First-principles data

r²SCAN+U+rVV10 predicts that cobalt bromide (CoBr2) in Pnnm has a mean atomic volume of 23.9 Å3/atom. DFT-r2SCAN gives lead platinum oxide (Pb2PtO6) in Pnnm (NSP calculation) a mean atomic volume of 15.2 Å3/atom. r²SCAN+rVV10 predicts that rubidium gallium ruthenium oxide (RbGaRu2O6) in P21/m has a mean atomic volume of 15.0 Å3/atom. r²SCAN+rVV10 gives KBe2CN3 in Cmcm a mean atomic volume of 13.4 Å3/atom. r²SCAN+U gives strontium cobalt oxide (Sr2Co3O8) in P-1 a mean atomic volume of 12.0 Å3/atom. DFT-r2SCAN predicts that thallium gold sulfide (TlAuS2) in P21/c has a mean atomic volume of 25.7 Å3/atom. r²SCAN+rVV10 gives delafossite cuprous chromite a mean atomic volume of 10.7 Å3/atom. When CuCrO2 (R-3m) is measured, the volume is 10.91 Å³/atom (diffraction). DFT-PBE gives Ti4NiCd intermetallic in P4/mmm a mean atomic volume of 16.6 Å3/atom. DFT-r2SCAN gives Si7B6O23 in Ima2 a mean atomic volume of 23.9 Å3/atom. DFT-r2SCAN gives LiAg2VS4 in P-42m a mean atomic volume of 22.0 Å3/atom. r²SCAN+rVV10 predicts that Rb2K2BaAs2 in Pnma has a mean atomic volume of 41.4 Å3/atom. DFT-HSE06 predicts that cesium copper fluoride (CsCuF4) in P-62m has a mean atomic volume of 17.2 Å3/atom. r²SCAN+rVV10 gives SrPdBi intermetallic in F-43m a mean atomic volume of 28.0 Å3/atom. DFT-PBE gives AuBe5-type ZrNi5 a mean atomic volume of 12.6 Å3/atom. DFT-PBE gives Th7B2C3 in Pm a mean atomic volume of 21.7 Å3/atom. r²SCAN+rVV10 predicts that Pa2O4S in R-3m has a mean atomic volume of 16.3 Å3/atom.